crystal, symmetry, system, theory, result, experimental value
PbCd2ZnSe4, Pm, -, r2SCAN50, calculated direct band gap 4.403 eV, -
half-Heusler ZrPdPb, -, -, TASK, calculated direct band gap 1.484 eV, -
bismuth diselenide (BiSe₂), "C2/m, no. 12", "uniaxial [010] strain of -3.6%, laterally clamped", r2SCAN+D3(BJ), calculated direct band gap 0.956 eV, -
Al₆Si₅, "R-3c, no. 167", +2% uniaxial strain parallel to [0001], QSGW, calculated direct band gap 1.224 eV, -
trisodium antimonate (Na₃SbO₄), "I-43m, no. 217", -, HSE06, calculated direct band gap 4.018 eV, -
C₆H₁₁NS₅, "P1, no. 1", -, HSE06+D3(BJ), calculated direct band gap 3.220 eV, -
Ba₃Sc₄O₉, "R-3, no. 148", (0001)-plane biaxial strain: -3%, HSE06, calculated direct band gap 5.208 eV, -
moganite (silicon(IV) oxide), -, "+1.6% (010) biaxial strain, out-of-plane dimension fixed", HSE06, calculated direct band gap 7.852 eV, "unstrained SiO2 (P42/mnm): optical gap 8.75 eV (single crystal, 290 K, optical absorption threshold)"
La₂TaNbO₈, "C2, no. 5", -, GW (G0W0 from HSE06), calculated direct band gap 6.163 eV, -
Li₂InBiCl₆, "R-3, no. 148", -, r2SCAN, calculated direct band gap 3.219 eV, -
Ta₄Os₂NiPdSn₄, "I-4, no. 82", (001)-plane biaxial strain: -1.5%, r2SCAN0+SOC, calculated direct band gap 1.946 eV, -
Ba₂LuBiO₆, "R-3, no. 148", -, BEEF-vdW, calculated direct band gap 1.658 eV, -
LiCa2AgCl6, R3, -, HSE06, calculated direct band gap 5.294 eV; median photon energy of the optical transitions 10.80 eV, -
Cs2BaSrTe2F2, P4mm, -, GW (G0W0 from HSE06), calculated direct band gap 2.764 eV, -
rock-salt KBr, Fm-3m, +1.5% uniaxial strain along [111], PBEsol+D3(BJ), calculated direct band gap 4.303 eV, "unstrained KBr (rock salt, Fm-3m): band gap 7.4 eV (mostly low-temperature values)"
Zr₃GeO₈, "I-42m, no. 121", P = 3 GPa, HSE12, calculated direct band gap 6.545 eV, -
Ag₃AuZn₂O₈, "P-1, no. 2", using the Ag₃AuCd₂O₈ cell parameters, HSE06, calculated direct band gap 2.416 eV, -
wurtzite aluminum monophosphide, "P6₃mc, no. 186", (0001)-plane biaxial strain: -0.75%, GW (G0W0 from PBEsol), calculated direct band gap 3.432 eV, "unstrained AlP (zincblende, F-43m): smallest direct gap 3.58 eV (300 K)"
wolframite-type gallium orthotantalate, "P2/c, no. 13", "+3% (001) biaxial strain, out-of-plane dimension fixed", HSE06, calculated direct band gap 5.213 eV; ⟨σ∥⟩ (tension positive) 13.13 GPa, -
BaSrPbF₆, "Imm2, no. 44", -1% uniaxial strain parallel to [100], GLLB-SC, calculated direct band gap 8.695 eV, -
AlIn₃Ga₄As₆Sb₂, "Pm, no. 6", using the AlIn₃Ga₄P₆Sb₂ cell parameters, HSE06, calculated direct band gap 0.627 eV, -
iodotrifluoromethane (CIF₃), "Cmc2₁, no. 36", (010)-plane biaxial strain: -1.5%, PBEsol+D3, calculated direct band gap 2.920 eV, -
C18H15NO2, P21, at 1.5 GPa, rVV10, calculated direct band gap 2.894 eV, -
CaHfPb₂O₆, "P4mm, no. 99", -, r2SCAN, calculated direct band gap 2.118 eV, -